scheelite-type barium molybdate (space group I41/a, No. 88) by HSE06 → volume 17 A^3/atom; vs lab value: volume 16.67 Å³/atom (298 K, diffraction)
SrMoTeO6 (space group P312) by PBEsol → volume 15 A^3/atom
Mn3Si2 (space group R-3m, No. 166) by SevenNet-l3i5 (machine-learned potential) → volume 13 A^3/atom
Sn2Ti (space group Fddd, No. 70) by HSEsol → volume 22 A^3/atom